compound & symmetry & case & method & remark & result & measured \\
\hline
Ni$_{2}$PtFe$_{3}$ & P4/mmm & - & DFT (PBEsol) & - & near-Fermi-level density of states (DOS, window half-width ≈ 0.2 eV) 0.706 states/eV per atom; spin polarization near the Fermi level -51.20 %; largest atomic spin magnetic moment 2.711 Bohr magnetons & - \\
tetragonal CsErSe4 & P4/nbm & +1.6% uniaxial strain along [001] & DFT (PBEsol) & not the ground state & near-Fermi-level density of states (DOS, window half-width ≈ 0.4 eV) 0.881 states/eV per atom; spin polarization near the Fermi level -80.81 %; largest atomic spin magnetic moment 2.631 Bohr magnetons; E$_{strain}$ 1.366 meV per atom; tension-positive uniaxial stress 0.866 GPa & - \\
Ir2Au2Ga3Sn3 & Pm & - & DFT (r2SCAN) & doubtful: it includes the strain energy of another functional's geometry & heat of formation -0.18 eV atom⁻¹ & - \\
ZnCdSi$_{2}$S$_{6}$ & R3 & +1.12% shear strain between [11-20] and [1-100] & HSE06@PBE & - & theoretical minimum direct energy gap 2.443 eV & - \\
PtGe & F-43m & - & DFT (PBEsol) & - & near-Fermi-level density of states (DOS, window half-width ≈ 0.2 eV) 0.426 states/eV per atom; average electron speed at the Fermi level 9.435 10⁵ m/s; relative energy E$_{rel}$ (reference: Pnma structure) 384.4 meV per atom & - \\
GaCu$_{2}$ScO$_{4}$ & P-3m1 & - & DFT (PBE) & without LO-TO splitting & maximum zone-center phonon frequency (no LO-TO splitting) 713 1/cm & - \\
Mg$_{2}$SrPAs & P4mm & - & RPBE & - & electron band mass 0.32 m_0 & - \\
NiCr$_{7}$La$_{2}$ & I4$_{1}$md & - & DFT (PBE) & - & magnetic moment per atom 0.00 Bohr magnetons per atom & - \\
Cr$_{2}$CdSr$_{2}$O$_{7}$ & C2/c & - & DFT (r2SCAN) & - & theoretical gap between occupied and unoccupied bands at the sampled k-points (may overestimate the band gap, reported as 0 below 0.1 eV) 1.28 eV & - \\
HfSi$_{2}$O$_{6}$ & C222 & +5.4% shear strain between [100] and [010] & HSE06@PBE & - & theoretical bandgap energy 6.72 eV & - \\
AuBr & P4$_{2}$/ncm & - & DFT (PBE) & - & m$_{h}$* (harmonic average over directions) 0.688 m_0 & - \\
Nb & Im-3m & +1% biaxial strain in the (001) plane & DFT (PBEsol) & - & theoretical bandgap energy 0.00 eV & unstrained Nb (Im-3m): band gap = 0 eV (a metal, no gap) \\
TiO$_{2}$-II & Pbcn & -1% uniaxial strain along [010] & DFT (r2SCAN) & - & mean atomic volume 10.2 Å³/atom & unstrained TiO2 (P42/mnm): volume = 10.39 Å³/atom (300 K, diffraction) \\
Ta$_{2}$Mn$_{2}$O$_{7}$ & Fd-3m & +1.6% biaxial strain in the (001) plane & PBEsol+U & not the ground state & magnetic moment per atom 0.91 Bohr magnetons per atom & - \\
Ti$_{4}$HfC$_{2}$N$_{3}$ & Imm2 & -1% biaxial strain in the (001) plane & DFT (PBE) & - & mean atomic volume 10.2 Å³/atom & - \\
Mo$_{2}$NbW & Fm-3m & - & MACE-MPA-0 (machine-learned potential) & - & bulk modulus B 317 GPa & - \\
Sr2HfZrO6 & Fm-3m & at 3 GPa & DFT (PBEsol) & - & mean atomic volume 13.7 Å³/atom & - \\
NaCl-type TbN & - & - & DFT (PBEsol) & - & magnetic moment per atom 3.14 Bohr magnetons per atom & saturation moment per atom = 3.15 μB (0 K) \\
PbSnMgBr$_{6}$ & P312 & at 2 GPa & DFT-LDA & - & theoretical bandgap energy 1.62 eV & - \\
CuAu-I AlGaAs$_{2}$ & - & - & PBE0 & - & theoretical minimum direct energy gap 2.474 eV & - \\
zinc-blende InP & F-43m & -1.5% uniaxial strain along [110], other dimensions held & DFT (PBE) & - & E$_{strain}$ 2.037 meV per atom; tension-positive uniaxial stress -1.657 GPa & - \\
bct Sn & I4/mmm & +2.4% biaxial strain in the (110) plane & DFT (r2SCAN) & doubtful & E$_{strain}$ 4.800 meV per atom & - \\
NiFe & Pm-3m & on the lattice of NiZn & DFT-LDA & - & near-Fermi-level density of states (DOS, window half-width ≈ 0.2 eV) 1.633 states/eV per atom; average electron speed at the Fermi level 2.496 10⁵ m/s; spin polarization near the Fermi level -79.18 %; largest atomic spin magnetic moment 2.682 Bohr magnetons & unstrained NiFe (alloy, Fm-3m): ordered moment = 2.6 μB (for Fe, neutron diffuse scattering) \\
fluorite-type SiO2 & Fm-3m & - & MACE-MPA-0+D3(BJ) (machine-learned potential) & - & relative energy E$_{rel}$ (reference: Imma structure) 1009 meV per atom & - \\